Formula  Symmetry  Case  experiment  Functional  Remark  Result
V₁₂Al₃Ge  Pmmm, no. 47  neutral vanadium-site vacancy (site 3 of 5), relative to the pure elements, supercell of 32 atoms  -  PET-OMAD-S (machine-learned potential)  -  defect formation enthalpy ΔHf 2.16 eV
TaW2MoN4  P-6m2  (11-20) surface, 5.7 Å film  -  PBEsol  -  work function 4.10 eV
CaPtAl₄  Cmcm, no. 63  -  -  PET-OMAD-S (machine-learned potential)  -  lowest optical-branch frequency at the BZ center (negative for an imaginary mode) 85.89 1/cm
Sc₂CoSi₂  P4/mbm, no. 127  -  -  PBEsol  doubtful: the cell is unstable against strain in DFT  elastic constant C11 -1199 GPa; elastic constant C12 1521 GPa; elastic constant C13 81.39 GPa; elastic constant C33 235.3 GPa; elastic constant C44 97.52 GPa
SrSnO₃  Imma, no. 74  -  SrSnO3 (Pnma): band gap 3.9 eV (powder, 295 K, UV-Vis-NIR reflectance)  HSE06  -  calculated max. energy gap near EF 3.486 eV; calculated HOMO-LUMO gap 3.486 eV
EuFeO3  Pnma  (100) surface, 5.3 Å film  -  PBEsol  not the ground state  magnetic moment 2.00 Bohr magnetons per atom
Ta₄VMo  -  (110) slab, ~9 Å thick  -  PBEsol  -  work function 4.77 eV
BaCaZn  -  (110) slab, ~11 Å thick, outermost Ba replaced by La  -  PBEsol  -  work function 3.09 eV